formula  space group  functional  remark  result  observed
TiVO4  P2_1, monoclinic  r²SCAN+U  the magnetic order is undecided  largest atomic moment 0.82 μB; magnetisation 0.21 T; lead of parallel spins over the best other order 1 meV per magnetic atom  -
FeCoP  P-62m, hexagonal  r²SCAN  the magnetic order is undecided  largest atomic moment 2.24 μB; magnetisation 0.80 T; size of the spin polarisation at Fermi level 54 %; lead of parallel spins over the best other order 4 meV per magnetic atom  -
Cs2MgCo2Se4  P4_2/nnm, tetragonal  r²SCAN+rVV10  -  largest atomic moment 2.32 μB; magnetisation 0.00 T; lead of parallel spins over the best other order -93 meV per magnetic atom  -
K2GdUO6  Fm-3m, cubic  r²SCAN+U  -  largest atomic moment 6.77 μB; magnetisation 0.43 T; size of the spin polarisation at Fermi level 100 %; lead of parallel spins over the best other order 40 meV per magnetic atom  -
NiMn2Cr3O8  R-3m, rhombohedral  r²SCAN  the magnetic order is undecided  largest atomic moment 3.86 μB; magnetisation 0.32 T; size of the spin polarisation at Fermi level 65 %; lead of parallel spins over the best other order -15 meV per magnetic atom  -
Co2CrAsO6  R3  r²SCAN+U  -  largest atomic moment 2.56 μB; lead of parallel spins over the best other order -14.6 meV per magnetic atom  -
LuMnCo4  P6_3mc, hexagonal  r²SCAN  -  largest atomic moment 3.88 μB; magnetisation 1.48 T; size of the spin polarisation at Fermi level 70 %; lead of parallel spins over the best other order 127 meV per magnetic atom  -
ZnAlCrO4  P-4m2, tetragonal  r²SCAN+U  -  largest atomic moment 2.42 μB; magnetisation 0.00 T; lead of parallel spins over the best other order -27.6 meV per magnetic atom  -
CuP2O6  I4_122, tetragonal  GGA-PBE  -  largest atomic moment 0.66 μB; magnetisation 0.05 T; lead of parallel spins over the best other order -0.1 meV per magnetic atom  -
NiO  P63/mmc  r²SCAN  -  largest atomic moment 1.55 μB; magnetisation 0.00 T; lead of parallel spins over the best other order -134 meV per magnetic atom  NiO (Fm-3m): ordered moment = 2.2 μB (for Ni, 300 K, magnetic X-ray scattering)
CoWN2  P6_3/mmc, hexagonal  r²SCAN  -  largest atomic moment 2.43 μB; lead of parallel spins over the best other order -11.1 meV per magnetic atom  -
Cr3O4  I4_1/amd, tetragonal  r²SCAN+U  -  largest atomic moment 3.02 μB; magnetisation 0.00 T  -
Mg4Os2Be  I4/mmm, tetragonal  r²SCAN+rVV10  the magnetic order is undecided  largest atomic moment 0.37 μB; magnetisation 0.09 T; size of the spin polarisation at Fermi level 12 %; lead of parallel spins over the best other order 1.1 meV per magnetic atom  -
Na5Mn6Sb4P2  I4/mmm, tetragonal  GGA-PBE  -  largest atomic moment 3.47 μB; magnetisation 0.00 T; size of the spin polarisation at Fermi level 0.0 %; lead of parallel spins over the best other order -273 meV per magnetic atom  -
Fe8CH  Immm, orthorhombic  r²SCAN  -  largest atomic moment 2.61 μB; magnetisation 2.32 T; size of the spin polarisation at Fermi level 0.0 %; lead of parallel spins over the best other order 240 meV per magnetic atom  -
NaFeO2  P213  r²SCAN+U  -  largest atomic moment 3.66 μB; magnetisation 0.00 T; lead of parallel spins over the best other order -310 meV per magnetic atom  NaFeO2 (R-3m): saturation moment per atom = 1.25 μB (in a saturating field, pulsed-field magnetization to 25 T); NaFeO2 (β, Pna21): ordered moment = 4.2 μB (for Fe, 290 K)
U2Ir2Ge3Sb  Immm, orthorhombic  GGA-PBE  -  largest atomic moment 2.39 μB; magnetisation 0.13 T; size of the spin polarisation at Fermi level 45 %; lead of parallel spins over the best other order -12 meV per magnetic atom  -
NaLa2FeO6  P2_1/c, monoclinic  r²SCAN+U  -  largest atomic moment 2.69 μB; magnetisation 0.00 T; lead of parallel spins over the best other order -2 meV per magnetic atom  -
BaLa3Fe4O12  R32  r²SCAN+U  -  largest atomic moment 3.90 μB; magnetisation 0.00 T; size of the spin polarisation at Fermi level 0.0 %; lead of parallel spins over the best other order -110 meV per magnetic atom  -
Mn2CrBrCl5  Pmn21  r²SCAN+U  -  largest atomic moment 4.45 μB; magnetisation 0.00 T; lead of parallel spins over the best other order -20 meV per magnetic atom  -
VCrH3  Cm, monoclinic  r²SCAN  -  largest atomic moment 2.40 μB; magnetisation 0.00 T; size of the spin polarisation at Fermi level 0.0 %; lead of parallel spins over the best other order -127 meV per magnetic atom  -
Li2Ni3F8  Pmna, orthorhombic  r²SCAN+U  the magnetic order is undecided  largest atomic moment 1.76 μB; magnetisation 0.00 T; lead of parallel spins over the best other order -10 meV per magnetic atom  -
MgMnF3  Pm-3m  r²SCAN+U  -  largest atomic moment 5.10 μB; magnetisation 0.00 T; lead of parallel spins over the best other order -128 meV per magnetic atom  -
WFe2B2  Pmc2_1, orthorhombic  GGA-PBE  -  largest atomic moment 1.75 μB; magnetisation 0.00 T; size of the spin polarisation at Fermi level 0.0 %; lead of parallel spins over the best other order -22 meV per magnetic atom  -
NaCrTc2O6  Cm  HSE  -  largest atomic moment 2.43 μB; magnetisation 0.00 T  -
Sr2Eu2Bi2O  I4/mmm  r²SCAN  -  largest atomic moment 6.69 μB; magnetisation 0.76 T; size of the spin polarisation at Fermi level 100 %; lead of parallel spins over the best other order 0.0 meV per magnetic atom  -
LiNi2MnO4  C2/c, monoclinic  r²SCAN+U  -  largest atomic moment 3.43 μB; magnetisation 0.00 T; lead of parallel spins over the best other order -2 meV per magnetic atom  -
Ca2U2N5  Cmcm, orthorhombic  r²SCAN  -  largest atomic moment 0.84 μB; magnetisation 0.00 T; lead of parallel spins over the best other order -2 meV per magnetic atom  -
RbMnF5  Immm, orthorhombic  r²SCAN+U  -  largest atomic moment 2.43 μB; magnetisation 0.00 T; lead of parallel spins over the best other order -6 meV per magnetic atom  -
hcp Ni  -  r²SCAN  -  largest atomic moment 0.79 μB; magnetisation 0.80 T; size of the spin polarisation at Fermi level 81 %; lead of parallel spins over the best other order 39 meV per magnetic atom  Ni (fcc, Fm-3m): ordered moment = 0.6 μB (for Ni, 0 K, neutron diffraction); Ni (phase not stated): saturation magnetisation = 0.635 T (77 K)
FeHPO3  P-1, triclinic  r²SCAN+U  the magnetic order is undecided  largest atomic moment 3.37 μB; magnetisation 0.00 T; lead of parallel spins over the best other order 0.0 meV per magnetic atom  -
Ba2Sr3Cl9  C2, monoclinic  r²SCAN  -  largest atomic moment 0.05 μB  -